At the SevenNet-l3i5 (machine-learned potential) level, NaYSn2O6 (P4/mmm) shows an elastic constant C44 of 59.94 GPa, a Poisson's ratio (Hill average) of 0.287, a longitudinal speed of sound in a polycrystal of 6.748 km/s, a transverse speed of sound in a polycrystal of 3.689 km/s and an elastic Debye temperature of 517.9 K.

When GeO2 (P42/mnm) is measured, the highest zone-centre phonon is 873 cm⁻¹ (rutile-type, 300 K, micro-Raman spectroscopy). According to rigid-ion Morse (force field), rutile germanium dioxide (P4$_{2}$/mnm) (remark: without LO-TO splitting) has a top optical phonon of 975 cm-1.

According to DFT-PBEsol, RuAl2 (I4/mmm) (-0.5% uniaxial strain along [100]) (remark: without LO-TO splitting) has a top optical phonon of 452 cm-1.

As measured, VN (Fm-3m) has a C11 of 533 GPa (film, line-focus acoustic microscopy) and a C12 of 135 GPa (film, line-focus acoustic microscopy). As measured, VN (NaCl type, Fm-3m) at ambient pressure has a shear modulus of 142 GPa and a Young's modulus of 357 GPa. According to DFT-PBE, vanadium nitride (VN) (Fm$\bar{3}$m) (pressurized to 9 GPa) has a density of states at the Fermi level of 0.875 states/eV per atom, a mean Fermi velocity of 4.473 10⁵ m/s, a shear modulus (Hill average) of 174.3 GPa, a Young's modulus (Hill average) of 449.5 GPa, an elastic constant C11 of 704.2 GPa and an elastic constant C12 of 181.1 GPa.

In experiments on Cs4Au6S5 (P31m) at ambient pressure, the volume is 32.04 Å³/atom (diffraction). According to PET-MAD-S 1.6 (machine-learned potential), Cs4Au6S5 (P31m) (at 2 GPa) has a volume of 30 Å³/atom.

Experimentally, BaAgBi (P63/mmc) has a volume of 32.17 Å³/atom (293 K, diffraction). According to DFT-PBEsol, BaAgBi (P6$_{3}$/mmc) has a volume of 32 Å³/atom.

According to MACE-MPA-0+D3(BJ) (machine-learned potential), InGa$_{5}$Se$_{4}$S$_{2}$ (Cm) (ε$_{biax}$ = +3.6% in the (100) plane) has a volume of 25 Å³/atom.

At the DFT (LDA) level, cobalt monogermanide (CoGe) (Pm$\bar{3}$m) shows a volume of 12 Å³/atom.

Measurements on ZnCr2S4 (Fd-3m) find a saturation moment per atom of 0.8571 μB (single crystal, in a saturating field, 1.5 K, pulsed-field magnetisation). According to TASK, spinel zinc thiochromite (Fd$\bar{3}$m) (FM) has a net moment of 0.9 μB/atom.

At the DFT (LDA) level, TiSnSe$_{4}$ (P3m1) (ε_[0001] = +0.75%, uniaxial) (remark: without LO-TO splitting) shows a top optical phonon of 275 cm-1.

At the optB88-vdW level, Ge2BC2 (I4/mmm) (remark: doubtful: it includes the strain energy of another functional's geometry) shows an energy of formation of 0.8 eV/atom.

According to DFT-PBEsol, ordered W$_{0.75}$Mo$_{0.25}$O$_{3}$ (P4) (under uniaxial strain of +2% in the [001] direction, other dimensions fixed) has an energy relative to the unstrained cell of 2.234 meV/atom and a uniaxial stress, positive in tension of 2.831 GPa.

In experiments on CrSi2 (P6422), the formation enthalpy is -23.1 kcal/mol (298 K). According to PET-OMat-S (machine-learned potential), C40 chromium disilicide has an energy of formation of -0.3 eV/atom.

According to DFT-PBEsol, SnS2 (Fd-3m) (+1.6% uniaxial strain along [111], other dimensions held) has a mean distance to the nearest neighbour of 2.576 Å, a shortest distance from Sn to its first shell of neighbours of 2.572 Å and a longest distance from Sn to its first shell of neighbours of 2.585 Å.

At the MACE-MPA-0 (machine-learned potential) level, Hg2SSe (P3m1) shows an elastic constant C44 of 10.98 GPa, a Poisson's ratio (Hill average) of 0.362, a longitudinal speed of sound in a polycrystal of 2.858 km/s, a transverse speed of sound in a polycrystal of 1.327 km/s and an elastic Debye temperature of 144.7 K.

At the DFT-PBEsol level, zinc aluminate spinel (ε$_{biax}$ = -2.4% in the (001) plane) shows an energy relative to the unstrained cell of 10.17 meV/atom and a mean in-plane stress, positive in tension of -7.099 GPa.

At the DFT-PBE level, ordered NaTa$_{0.5}$Nb$_{0.5}$O$_{3}$ (R3) (ε$_{biax}$ = +1% in the (0001) plane) shows a computed smallest direct gap of 4.249 eV.

According to WC, Eu$_{3}$STe$_{2}$ (P$\bar{3}$m1) has a largest spin moment on one atom of 6.804 μB.

According to DFT (LDA), SnCdO$_{2}$ (Cm) (remark: doubtful: it includes the strain energy of another functional's geometry) has an energy of formation of -1.2 eV/atom.

According to DFT-PBEsol, YNbO4 (I-4m2) (+2% uniaxial strain along [110]) has a mean transverse strain of -0.845 %.

At the RPBE level, nickel disilicide (NiSi$_{2}$) (P$\bar{3}$m1) shows a density of states within about 0.2 eV of the Fermi level of 0.290 states/eV per atom and a mean Fermi velocity of 9.711 10⁵ m/s.

At the DFT-PBEsol level, GdCuInO$_{4}$ (I4mm) (pressurized to 2 GPa) shows a net moment of 1.0 μB/atom.

At the DFT-r2SCAN level, MnTe$_{2}$O$_{6}$ (P2$_{1}$/c) shows a largest spin moment on one atom of 2.880 μB.

At the TPSS level, ZrVN$_{2}$ (R$\bar{3}$m) shows a density of states within about 0.2 eV of the Fermi level of 0.506 states/eV per atom and a mean Fermi velocity of 4.208 10⁵ m/s.